ZnFe₂N in #194; PBE; ΔH_f: -0.03 eV atom⁻¹
Sn₄Ni₃Th₃ in #220; r2SCAN; mean atomic volume: 22.5 Å^3/atom
BeYB in #194; r2SCAN; theoretical density: 4.22 g/cc; energy relative to the most stable decomposition products: 135 meV per atom; cohesive energy: 4.95 eV atom⁻¹; density of states at the Fermi energy: 0.42 per eV per atom
NaAgF3 in Cc; HSE06; computed E_gap: 2.54 eV
Ni₄YLiB₄ in #5; r2SCAN; total magnetic moment per atom: 0.00 μB/atom
MnAgNaTe₂ in #43; r2SCANh; theoretical density: 4.79 g/cc
Sn₂InKS₆ in #12; HSE06; computed E_gap: 2.51 eV; vs experiment: Sn2InKS6 (layered SnS2-derived, trigonal, R-3m): band gap = 2.17 eV (powder, 300 K, UV-Vis diffuse reflectance)
lead hexafluorosilicate in #225; r2SCAN; fraction of lead s states at the valence band edge: 39 %
RuMn₃C in #115; r2SCAN; ΔH_f: 0.03 eV atom⁻¹
BiCs₃F₆ in #225; PBE; total magnetic moment per atom: 0.00 μB/atom
K2Lu2Bi2F in I4/mmm; r2SCAN; theoretical density: 6.74 g/cc; energy relative to the most stable decomposition products: 82 meV per atom; cohesive energy: 3.57 eV atom⁻¹; density of states at the Fermi energy: 0.39 per eV per atom
P₂S₈ in #1; r2SCAN; computed E_gap: 1.87 eV